RhSbSe (#198) / r2SCAN meta-GGA / bulk modulus 123 GPa
MgGaH$_5$ (#62) / r²SCAN+rVV10 / bulk modulus 19 GPa
Ba2ZnTeO6 (Fm-3m) / r2SCAN meta-GGA / bulk modulus 133 GPa [experiment: Ba2ZnTeO6 (12-layer polytype, R-3m): bulk modulus 108 GPa (powder, synchrotron X-ray diffraction in a diamond anvil cell with neon)]
SrLaTe$_2$ (#166) / GGA-PBEsol / bulk modulus 47 GPa
NaMgAs (#129) / r2SCAN meta-GGA / bulk modulus 37 GPa
Mg$_2$NiZn$_3$ (#166) / r2SCAN meta-GGA / bulk modulus 93 GPa
Pd$_2$HfIn (#225) / r2SCAN meta-GGA / bulk modulus 160 GPa
TiV3O8 (P1) / r²SCAN+U / bulk modulus 169 GPa
Ti5Ir3 (P4/mmm) / r2SCAN meta-GGA / bulk modulus 201 GPa
Ti$_3$WC$_4$ (#221) / r2SCAN meta-GGA / bulk modulus 302 GPa
Al$_2$SeS$_2$ (#109) / r2SCAN meta-GGA / bulk modulus 33 GPa
SrCa$_3$O$_4$ (#12) / r²SCAN+U / bulk modulus 109 GPa
GaMoO$_3$ (#15) / r²SCAN+U / bulk modulus 151 GPa
GdNbRu$_2$ (#123) / r2SCAN meta-GGA / bulk modulus 161 GPa
ZrNb$_2$H$_6$ (#71) / r²SCAN+rVV10 / bulk modulus 172 GPa
Ni$_5$O$_6$ (#12) / r²SCAN+U / bulk modulus 165 GPa